crystal & space group & system & functional & remark & result & lab value \\
\hline
Sc6Ni7Tl8Ga8 intermetallic & Fm-3m & - & PBE & - & cell parameter a 12.82 Å & - \\
Co2PtPdNi4 intermetallic & Pmmm & - & r²SCAN & - & magnetic moment per atom 0.97 Bohr magnetons per atom & - \\
10H-silicon carbide & P3m1 & uniaxially strained by +1% along [0001] & GFN1-xTB (tight binding) & - & hole effective mass m_h* harmonically averaged over directions 1.015 m_e; energy relative to the unstrained structure 1.477 meV per atom; σ (uniaxial, tension positive) 4.175 GPa & unstrained SiC (4H, P63mc): hole mass = 1 m_e (300 K) \\
C15 V2Hf & Fd-3m & ε_biax = -1% in the (001) plane & SevenNet-0 (machine-learned potential) & - & average volume per atom 16.3 Å³/atom & unstrained V2Hf (Fd-3m): volume = 16.97 Å³/atom (diffraction) \\
Al3PAs2 & P3m1 & - & PBEsol & without LO-TO splitting & ω_max(Γ) 426 cm^-1 & - \\
Na3Cl2F & I4/mmm & on the lattice of Ag3Cl2F & PBE+D3(BJ) & - & ⟨ε_∞⟩ 2.372; directionally averaged long-wavelength refractive index 1.540; double refraction (n_e − n_o) -0.019 & - \\
KF (potassium fluoride) & Fm-3m & - & PBE & without LO-TO splitting & ω_max(Γ) 167 cm^-1 & highest zone-centre phonon = 185.8 cm⁻¹ \\
Ti3NbSi2Ge2 & Pmmm & +0.75% [001]/[010] shear strain & PBEsol & - & electronic density of states near the Fermi level (within about 0.2 eV) 0.612 states/eV per atom; energy relative to the unstrained structure 0.025 meV per atom; stress in shear 0.056 GPa & - \\
B2 FeCo & Pm-3m & - & PBEsol & - & average volume per atom 11.0 Å³/atom & volume = 11.66 Å³/atom (diffraction) \\
BiSbSeTe2 & - & 2D form & PBE & doubtful & ionisation energy 5.29 eV & - \\
wurtzite mercury selenide & P63mc & - & PBE+D3(BJ) & - & average volume per atom 29.6 Å³/atom & HgSe (F-43m): volume = 27.98 Å³/atom (diffraction) \\
TiSiC2 & P3m1 & - & PET-OMAD-S (machine-learned potential) & without LO-TO splitting & ω_max(Γ) 824 cm^-1 & - \\
WS3 (tungsten trisulfide) & Pm-3m & ε_biax = -1.2% in the (111) plane & PBEsol & doubtful & energy relative to the unstrained structure 2.644 meV per atom & - \\
NaSn2As2 (sodium tin arsenide) & R-3m & at p = 2 GPa & PBEsol & - & average volume per atom 24.3 Å³/atom & NaSn2As2 (R-3m) at ambient pressure: volume = 25.55 Å³/atom (diffraction) \\
Pt3ZnO6 (platinum zinc oxide) & Cmmm & uniaxially strained by +1.5% along [100] & PET-OMat-S (machine-learned potential) & - & average volume per atom 11.7 Å³/atom & - \\
LuNbS4 (lutetium niobium sulfide) & I-4m2 & - & PBEsol & - & ρ_calc 4.771 g cm⁻³; mean nearest-neighbour distance 2.449 Å; cell parameter a 4.990 Å; c lattice constant 11.08 Å; mean distance d_avg of the 6 nearest atoms from the Lu site 2.571 Å & - \\
ordered Sn0.25Si0.25Ge0.5 & P3m1 & - & GFN1-xTB (tight binding) & - & average volume per atom 25.6 Å³/atom & - \\
Co2GdSiC & Cmcm & - & PBE+U & - & magnetic moment per atom 0.00 Bohr magnetons per atom & - \\
Pt4Se7Te & Cm & -2.4% biaxial strain in the (001) plane & r2SCAN+D3(BJ) & - & distance from Pt to its farthest first-shell neighbor 2.647 Å; ε_⊥ (normal to the (001) plane) 1.518 % & - \\
YGa3N4 (yttrium gallium nitride) & Pmmm & - & PET-OMat-S (machine-learned potential) & - & average volume per atom 11.2 Å³/atom & - \\
SnPbGe2 (tin lead germanide) & Pmm2 & - & MACE-MPA-0 (machine-learned potential) & - & average volume per atom 30.5 Å³/atom & - \\
SnSi3O8 & Immm & -3% biaxial strain in the (010) plane & rigid-ion Morse (force field) & - & average volume per atom 8.9 Å³/atom & - \\
BiScAl2O6 (bismuth scandium aluminum oxide) & R3 & - & revPBE & - & calculated VBM–CBM gap 3.02 eV & - \\
cubic silver tantalate & - & - & GW (G0W0 from PBE) & - & calculated minimum direct band gap 3.663 eV & - \\